| Crystal | Symmetry | Case | Theory | Result | lab value |
|---|---|---|---|---|---|
| B2 MgAu | Pm-3m | -1.6% uniaxial strain along [001] | EAM (force field) | energy relative to the unstrained cell -0.385 meV/atom; uniaxial stress, positive in tension 0.389 GPa | - |
| B$_2$AsSb | R3m, no. 160 | - | rSCAN | hole mass (harmonic mean over directions) 0.212 m_e | - |
| CsCl-type RuSi | Pm-3m | +1.5% uniaxial strain along [110] | DFT (r2SCAN) | volume 12 Å³/atom | - |
| Pt$_2$Si (diplatinum silicide) | I4/mmm, no. 139 | - | DFT (PBEsol) | volume 15 Å³/atom | volume 15.49 Å³/atom (diffraction) |
| Pd | Fm-3m | +1.12% shear strain between [110] and [001] | DFT (PBEsol) | electron-phonon coupling constant λ 0.347; electrons' mean free path at 300 K 7.561 nm | - |
| α-germanium telluride | - | (0001) in-plane biaxial strain of +1.2% | DFT (PBE) | volume 28 Å³/atom | unstrained GeTe (Fm-3m): volume 27.27 Å³/atom (diffraction) |
| BaGe (barium monogermanide) | Cmcm, no. 63 | - | DFT (PBEsol) | bulk modulus 33 GPa | - |
| NbGe$_3$ | I4/mmm, no. 139 | - | DFT (PBEsol) | volume 17 Å³/atom | - |